Benchmark for K2ReH9 (P-62m)

Volume: calculated: BEEF-vdW 12.63 Å³/atom; PBE0 12.23 Å³/atom; HSE06 12.24 Å³/atom; rVV10 11.75 Å³/atom; rev-vdW-DF2 11.73 Å³/atom; PBE 12.44 Å³/atom; PBEsol 11.77 Å³/atom; revTPSS 12.08 Å³/atom; r2SCAN 11.99 Å³/atom; r²SCAN+D3 11.61 Å³/atom; r²SCAN+D4 11.76 Å³/atom; vdW-DF-cx 11.87 Å³/atom; LDA 11.01 Å³/atom; revPBE 13.35 Å³/atom | lab: 12.30 Å³/atom (diffraction); 12.23 Å³/atom (diffraction)
Lattice constant a: calculated: PBE 9.601 Å; PBE0 9.549 Å; PBEsol 9.444 Å; vdW-DF2 9.612 Å; r2SCAN 9.508 Å; BLYP 9.757 Å; LDA 9.248 Å; HSE06 9.551 Å; BEEF-vdW 9.661 Å; vdW-DF-cx 9.468 Å; B3LYP 9.665 Å; r²SCAN+D4 9.452 Å; rVV10 9.449 Å; PBE+D3 9.41 Å | lab: 9.61 Å (single crystal, X-ray diffraction)
Lattice constant c: calculated: r2SCAN 5.516 Å; LDA 5.351 Å; PBE0 5.576 Å; vdW-DF3-opt2 5.459 Å; PBE 5.608 Å; optB88-vdW 5.481 Å; PBE+D3 5.453 Å; RPBE 5.794 Å; BEEF-vdW 5.625 Å; r²SCANh 5.516 Å; HSEsol 5.488 Å; PBEsol 5.487 Å; HSE06 5.579 Å; vdW-DF2 5.57 Å | lab: 5.508 Å (hexagonal); 5.51 Å (single crystal, X-ray diffraction); 5.549 Å (diffraction); 5.532 Å (powder, synchrotron X-ray diffraction)